Computed values

Compound & Space group & Method & Volume per atom [Å^3/atom] & measured \\
\hline
AgAu$_{2}$Zn$_{8}$ & Immm & r2SCAN & 15.6 & - \\
NbSBr$_{3}$ & C2/c & r2SCAN+rVV10 & 27.6 & - \\
GeAsTe & Pnna & r2SCAN+rVV10 & 29.5 & - \\
PuMoB$_{4}$ & Pbam & r2SCAN & 10.7 & - \\
HgNpGe$_{2}$O$_{8}$ & C2/m & r2SCAN & 16.7 & - \\
Cu$_{9}$GaAl$_{2}$ & P4/mmm & r2SCAN & 12.1 & - \\
Na$_{4}$Y$_{3}$InSe$_{8}$ & R-3m & r2SCAN+rVV10 & 24.8 & - \\
Ca3Au3Zn2 & Cmcm & r2SCAN & 22.4 & - \\
LaZnGa$_{3}$ & I-4m2 & r2SCAN & 19.8 & - \\
NaFe$_{3}$V$_{3}$O$_{12}$ & P1 & r2SCAN+U & 12.8 & volume 12.64 Å³/atom (diffraction) \\
Ti$_{5}$Ta$_{5}$Ge$_{6}$ & Amm2 & r2SCAN & 16.1 & - \\
Mn$_{2}$FeIrP$_{2}$ & Pmc2$_{1}$ & r2SCAN & 12.9 & - \\
ScIr$_{3}$ & I4/mmm & r2SCAN & 15.1 & - \\
La5RhSe4 & I4/mmm & r2SCAN+rVV10 & 27.9 & - \\
CaYMg$_{17}$ & R3m & r2SCAN & 24.4 & - \\
Fr2PtBi2 & Cmcm & r2SCAN+rVV10 & 41.6 & - \\
Am$_{3}$NbO$_{7}$ & P-1 & r2SCAN & 14.2 & - \\
Sr$_{3}$Mg$_{2}$Ag$_{4}$ & C2/m & r2SCAN & 27.8 & - \\
K$_{2}$O$_{2}$ & Immm & r2SCAN & 18.9 & K2O2 (Cmce): volume 19.10 Å³/atom (diffraction) \\
C$_{14}$H$_{14}$Zr & Cc & r2SCAN+rVV10 & 9.3 & - \\
CaRhIn & P-62m & r2SCAN & 21.6 & - \\
HgZnS$_{2}$ & Pmn2$_{1}$ & r2SCAN & 22.5 & - \\
Zr$_{2}$FeIn & P4/mmm & r2SCAN & 19.5 & - \\
NiPt$_{2}$Ge$_{3}$ & C2/m & r2SCAN & 16.0 & - \\
Rh$_{3}$Ir & Cmmm & r2SCAN & 13.8 & - \\
Sr$_{2}$PdAgP$_{2}$ & P-6m2 & r2SCAN & 22.7 & - \\
Li2CaCeTe4 & P2/m & r2SCAN+rVV10 & 29.2 & - \\
CaCrO$_{4}$ & Cmcm & r2SCAN & 13.6 & CaCrO4 (I41/amd): volume 13.89 Å³/atom (diffraction) \\
NaGaGeTe$_{3}$ & Cmcm & r2SCAN+rVV10 & 28.8 & - \\
Y$_{2}$Ni$_{2}$Sb & P4/mbm & r2SCAN & 19.8 & - \\
Ti$_{4}$Mn$_{2}$Ga$_{3}$C$_{3}$ & C2/c & r2SCAN & 12.9 & - \\
Mg$_{6}$Ga$_{5}$Al & Immm & r2SCAN & 18.5 & - \\